With HSE06, we obtain for the (100) surface of ScInCrF6 in C2 (8.7 Å film) an IP of 6.36 eV.

Calculations on the (100) surface plane of CsPbBr3 (cesium lead bromide) in Cmcm (4.5 Å thick) with r²SCAN yield an IP of 6.15 eV. As measured, CsPbBr3 (perovskite, Pnma) has an ionisation energy of 5.5 eV (film, ultraviolet photoelectron spectroscopy).

Calculations on the NbW2AlN4(11-20) surface in P3m1 (4.5 Å thick) with r²SCAN yield an IP of 3.41 eV.

Calculations on the Cd2ZnSSe2(11-20) surface in P3m1 (4.1 Å thick) with r²SCAN yield an IP of 6.11 eV.

Calculations on the MgCuP(11-20) surface in P63mc (11.8 Å thick) with HSE06 yield an IP of 4.02 eV.

Calculations on the LaBiO4(001) surface in C2/c (8.3 Å thick) with HSE12 yield an IP of 7.05 eV.

With LDA, we obtain for a (110)-oriented film of SrSiAs2 (≈10-Å-thick layer, indices in the ordered crystal's lattice basis) an IP of 4.48 eV.

Calculations on a free-standing 2D crystal of YFBr2 in Immm (2L) with rev-vdW-DF2 yield an IP of 7.57 eV.

With HISS, we obtain for the CdSn3Te4(110) surface in P4/mmm (6.2 Å thick) an IP of 4.48 eV.

Calculations on the Ga5P3As2(010) surface in Cm (5.9 Å thick) with r2SCAN+D3(BJ)-ATM yield an IP of 5.49 eV.

Calculations on the SrAu2SiSe4(100) surface in I222 (13.1 Å thick) with PBEsol yield an IP of 5.18 eV.

With LDA, we obtain for the Pb3SnS3Se(11-20) surface in R3m (4.2 Å thick) an IP of 4.89 eV.

With PBEsol, we obtain for the Ga4AlN3P2(100) surface in C2 (11.5 Å thick) an IP of 5.37 eV.

With r²SCAN, we obtain for the Bi2SSe2(001) surface in Pnma (11.5 Å thick) an IP of 5.71 eV.

Calculations on a (010)-oriented film of MgCdS2 (ca. 13 Å thick, outermost magnesium exchanged for zinc) with r²SCAN yield an IP of 5.54 eV.

Calculations on the (11-20) surface plane of NaHS (sodium hydrosulfide) in R3m (19.9 Å thick) with PBEsol yield an IP of 5.44 eV.

Calculations on the NaAuI3(010) surface in C2/m (8.1 Å thick) with TPSS yield an IP of 6.35 eV.

With WC, we obtain for the (100) surface plane of TlGaSe2 (thallium gallium diselenide) in I4/mcm (4.0 Å thick) an IP of 5.42 eV.

With PBEsol, we obtain for the CaMgTaN3(100) surface in P21/m (11.5 Å thick) an IP of 2.75 eV.

With PBEsol, we obtain for the Na2ThAs2(10-11) surface in P-3m1 (17.2 Å thick) an IP of 4.35 eV.

With HSE03, we obtain for the Pb4SSe2Te(11-20) surface in R3m (8.7 Å thick) an IP of 4.94 eV.

With r²SCAN, we obtain for the AlBAs2(11-20) surface in R3m (9.2 Å thick) an IP of 5.23 eV.

With rSCAN, we obtain for the Si2GeN4(010) surface in P21/m (4.4 Å thick) an IP of 6.14 eV.

Calculations on a sheet of Bi2OS2 with PBEsol yield an IP of 5.31 eV.

Calculations on the MgCd3S2Te2(010) surface in Cm (8.7 Å thick) with HSE06 yield an IP of 6.21 eV.

Calculations on a (110) film of PbO2 (about 9 Å thick, with S for the outermost O) with optB88-vdW yield an IP of 6.78 eV.

Calculations on a (100)-oriented film of Cd2HgTe3 (thickness ≈ 14 Å, indexed as {11-20} in the underlying hexagonal cell, Se substituted for the outermost Te) with PBEsol yield an IP of 5.36 eV.

Calculations on the Cs5F4Cl(110) surface in C2/m (8.1 Å thick) with PBEsol yield an IP of 5.20 eV.

Calculations on the YBiO4(001) surface in P2/c (8.2 Å thick) with r²SCAN yield an IP of 7.55 eV.

With r²SCAN, we obtain for the (11-20) surface plane of KICl2 (potassium dichloroiodate) in P63/mmc (7.5 Å thick) an IP of 5.95 eV.

With PBEsol, we obtain for the (110) surface of AgBi3O4Br2 in Amm2 (5.9 Å film) an IP of 5.12 eV.

Calculations on the AgInZrTe3(010) surface in P21/m (4.1 Å thick) with HISS yield an IP of 5.91 eV.